Compound; Symmetry; observed; Functional; Calculated band-gap energy [eV]
Sc₄O₇H₃F; Pm; -; r2SCAN; 4.16
InO₂H; Pmn2₁; optical gap 3.7 eV (at an unstated temperature, by diffuse reflectance, on a powder); DD-r2SCANH with spin-orbit coupling; 4.71
KSbS₂; C2/c; band gap 1.67 eV (polycrystal, 300 K, database entry flagged as not calculated); r2SCAN+rVV10; 1.70
Cs2GeI4; Fmm2; -; HSE06; 1.46
1T-TiLiS₂; P-3m1; -; PBE; 0.00
SrZr3N4; R-3m; -; r2SCAN; 0.00
RaCO₃; R3m; -; HSE06; 5.90
Ag3TeI; Pc; -; HSE06; 1.79
ZrInS₂; R3m; -; r2SCAN; 0.00
ScGa3O6; R3; -; DD-r2SCANH with spin-orbit coupling; 6.29
Ga₂ZnP₄; P2₁; -; HSE06; 2.08
WLa₆O₁₂; R-3; -; r2SCAN; 3.59
GaLaBa₂O₅; Ama2; -; DD-r2SCANH with spin-orbit coupling; 6.29
NaMoO3; Pm-3m; -; r2SCAN; 0.00
Ga₂OSe₂; P-3m1; -; HSE06; 3.00
CuBa₂LiTe₄; P-4m2; -; r2SCAN+rVV10; 0.00